DFT results

rhombohedral B6P (R-3m) by PBEsol => static dielectric constant κ 7.9
hexagonal Zr4PbCdC2 (P-6m2) by MS-B86bl => reflectance at 589 nm 49.16 %, n at 589 nm 2.829, k at 589 nm 2.756, n at 193 nm 1.827, k at 193 nm 2.404
tetragonal AgInSe2 (P42/m) by PBEsol (remark: doubtful: it relaxed to a cell whose proportions differ from the given one's by over 8%) => volume per atom 31.9 Å3/atom; vs observed: AgInSe2 (I-42d): volume = 27.00 Å³/atom (diffraction)
Li5HF4 (R-3m), +4.5% biaxial strain in the (0001) plane by DD-RSH-CAM (remark: doubtful: the k-mesh, or the interpolation on it, may be too coarse) => computed VBM–CBM gap 8.98 eV
rhombohedral Pb4SrTe5 (R-3m), -0.8% biaxial strain in the (0001) plane by PET-OMat-S (machine-learned potential) => volume per atom 35.8 Å3/atom
CsKIn2F6 (R3), +2.4% biaxial strain in the (10-10) plane, other dimensions held by r2SCAN => E(ε) − E(0) 3.522 meV/atom, mean in-plane stress σ∥ (positive = tensile) 1.573 GPa
MgSnN2O8 (C2/m) by r2SCAN => volume per atom 10.2 Å3/atom
hexagonal close-packed Ru, +1.5% uniaxial strain along [11-20] by r2SCAN => lattice parameter a 2.711 Å, lattice constant c 4.252 Å, ρ_calc 12.29 g/cm^3, mean NN distance 2.639 Å, smallest first-neighbour distance of ruthenium 2.639 Å, maximum first-shell Ru–neighbour separation r_max 2.749 Å; vs observed: unstrained Ru (P63/mmc): density = 12.36 g/cm³ (298 K, X-ray); unstrained Ru (hcp, P63/mmc): a = 2.7, c = 4.27 Å (298 K)
tetragonal Fe2AlSi (P4/mmm) by PBEsol => enthalpy of formation -0.56 eV/atom
cubic RhSn (Pm-3m) by r2SCAN => volume per atom 17.0 Å3/atom; vs observed: RhSn (P213): volume = 16.92 Å³/atom (diffraction)
Ba2Ir3O8 (C2/m), +2.4% biaxial strain in the (001) plane by EV93 (remark: doubtful: the average over energy may be far from the value at the Fermi level itself, and can even change the other way) => DOS within ~0.4 eV of EF 0.475 states/eV per atom
trigonal HfZr3Ti3Tl (P3m1) by OFR2 => computed VBM–CBM gap 0.00 eV